We ran DFT (LDA) on Zn2SnSiO6 (R3) (+1% biaxial strain in the (11-20) plane) and found that its directionally averaged hole effective mass (harmonic mean) is 2.460 m_0, its strain energy is 2.171 meV/atom and its average of the two in-plane principal stresses (tension taken as positive) is 3.546 GPa.

We ran DFT-PBEsol on rock-salt TiN (Fm-3m) (-2% uniaxial strain along [001]) and found that its density of states at the Fermi energy is 0.395 states/eV per atom, its average v_F is 7.432 10⁵ m/s, its strain energy is 7.867 meV/atom and its uniaxial stress σ (positive in tension) is -13.86 GPa.

We ran DFT-PBEsol on NaAgO2 (C2/m, monoclinic) (shear strain of +3% between the [010] and [100] directions) and found that its lowest Γ-point phonon frequency excluding acoustic modes (imaginary reported as negative) is 131.3 cm-1.

When ZrTi2Zn2Sn2 (Fmmm, orthorhombic) (under biaxial strain of -3% in the (010) plane) is calculated with DFT-PBE (remark: doubtful: the average over energy may be far from the value at the Fermi level itself, and can even change the other way), the DOS within ~0.2 eV of E_F is 0.707 states/eV per atom.

When Cs2Pb2H3Br3 (Pmm2, orthorhombic) is calculated with revPBE, the calculated bandgap is 1.15 eV.

We ran DFT-r2SCAN on TiNbGe2Si2 (F222, orthorhombic) and found that its DOS within ~0.2 eV of E_F is 0.262 states/eV per atom.

When MnCoPtNi (Pmmm) (+1.5% biaxial strain in the (001) plane) is calculated with DFT-r2SCAN, the DOS within ~0.2 eV of E_F is 0.527 states/eV per atom, the average v_F is 5.127 10⁵ m/s, the spin polarisation near the Fermi level is -32.11 % and the largest local magnetic moment (spin contribution) is 3.806 Bohr magnetons.

When an isolated sheet of hafnium(IV) selenide (in the HfS2 lattice) is calculated with DFT-PBE (remark: doubtful: the gap is so narrow that the bands may be inverted), the directionally averaged hole effective mass (harmonic mean) is 0.167 m_0.

We ran GW (G0W0@PBE) on KNaO (F-43m, cubic) (under 5 GPa pressure) and found that its calculated bandgap is 3.59 eV.

When SnSb7 (R-3, rhombohedral) is calculated with DFT (LDA), the E_form is 0.09 eV/atom.

We ran optB88-vdW on wurtzite Si0.5Ge0.5 and found that its energy difference ΔE with respect to the Cm phase is 24.46 meV/atom.

When Al3BP2As2 (Pmm2, orthorhombic) is calculated with DFT (LDA) (remark: doubtful: it includes the strain energy of another functional's geometry), the E_form is -0.28 eV/atom.

We ran DFT-PBE on Zr3Ta3Ga4 (Amm2, orthorhombic) and found that its first-shell Ga bond distance (max.) is 2.884 Å.

When TiNbB4 (P6/mmm) is calculated with DFT-r2SCAN, the E_form is -0.95 eV/atom.

When ordered RbBr0.5Cl0.5 (P4/mmm, tetragonal) is calculated with DFT-PBEsol, the volumetric mass density is 3.751 g cm⁻³, the mean nearest-neighbour distance is 3.453 Å, the lattice parameter along the a axis is 5.636 Å, the c-axis length is 3.990 Å and the mean bond length between the Rb site and its 8 nearest neighbours is 3.453 Å.

We ran DFT-PBE on CuZn (Pm-3m) (on the lattice of AuZn) and found that its DOS within ~0.2 eV of E_F is 0.288 states/eV per atom and its average v_F is 13.07 10⁵ m/s.

When Ga2AlP2Sb (P3m1) (on the lattice of Ga2AlAs2Sb) is calculated with DFT-r2SCAN, the mean nearest-neighbour distance is 2.460 Å and the mean bond length between the P site and its 4 nearest neighbours is 2.475 Å.

We ran LAK on cobalt monoselenide (P63/mmc, hexagonal) and found that its volume per atom is 15.4 Å³ per atom. As measured, it has a volume of 15.12 Å³/atom (diffraction).

We ran DFT-r2SCAN on Na2MnTlF7 (Ima2, orthorhombic) and found that its net spin moment is 0.00 Bohr magnetons per atom.

When CaCo2ZrO6 (R32, rhombohedral) (under 3 GPa pressure) is calculated with MACE-MPA-0 (machine-learned potential), the volume per atom is 10.3 Å³ per atom.

When ordered Sn0.5Si0.5O2 (P2, monoclinic) is calculated with SevenNet-0+D3(BJ) (machine-learned potential), the Voigt–Reuss–Hill shear modulus is 13.66 GPa, the modulus of elasticity (Hill average) is 34.51 GPa, the isotropic Poisson ratio (VRH) is 0.263, the v_L (polycrystal) is 3.280 km s⁻¹, the v_t (polycrystal) is 1.860 km s⁻¹ and the θ_D from elastic constants is 250.9 K.

We ran PBE+D3(BJ) on ordered HfS0.25Se1.75 (Cm, monoclinic) (+2.4% biaxial strain parallel to (100), zero out-of-plane strain) (remark: doubtful) and found that its electron effective mass m* is 0.54 m_0.

When Au2O3 (Fdd2) (+2.4% uniaxial strain along [001]) is calculated with AM05, the calculated direct band gap is 0.991 eV.

When ordered GaSe0.25S0.75 (P3m1, trigonal) (+1.6% biaxial strain parallel to (0001), zero out-of-plane strain) is calculated with HSE06@PBE, the calculated bandgap is 1.80 eV.

We ran DFT (LDA) on Cu2ClI (P4mm) (remark: doubtful) and found that its direction-averaged optical dielectric constant is 6.212 and its polarization-averaged long-wavelength refractive index is 2.492.

When MnFe3Ge8 (C222, orthorhombic) is calculated with DFT (LDA), the lattice parameter along the a axis is 4.850 Å, the unit-cell edge length b is 8.137 Å, the c-axis length is 8.147 Å, the volumetric mass density is 8.299 g cm⁻³, the mean nearest-neighbour distance is 2.465 Å and the d_min(Ge–first shell) is 2.482 Å.

We ran DFT-PBE on ordered SrS0.25Se0.75 (R-3m, rhombohedral) and found that its electron effective mass m* is 0.40 m_0.

When Ge3C (P-3m1, trigonal) is calculated with AM05, the volume per atom is 17.4 Å³ per atom.

When MgZn2O3 (Cmc21, orthorhombic) (under biaxial strain of +1.5% in the (001) plane) is calculated with PET-MAD-S 1.6 (machine-learned potential), the strain energy is 3.449 meV/atom and the average of the two in-plane principal stresses (tension taken as positive) is 3.025 GPa.

When Ti4C3N (Pm-3m, cubic) is calculated with DFT (LDA), the E_form is -1.39 eV/atom.

When Ba4Zr3SnO12 (P4/mmm, tetragonal) is calculated with DFT-PBE, the volume per atom is 15.0 Å³ per atom.

We ran PBE+D3(BJ) on ordered W0.5Mo0.5S2 (P-6m2, hexagonal) (under biaxial strain of -1% in the (0001) plane) (remark: without LO-TO splitting) and found that its highest optical phonon frequency at Γ is 471 cm-1.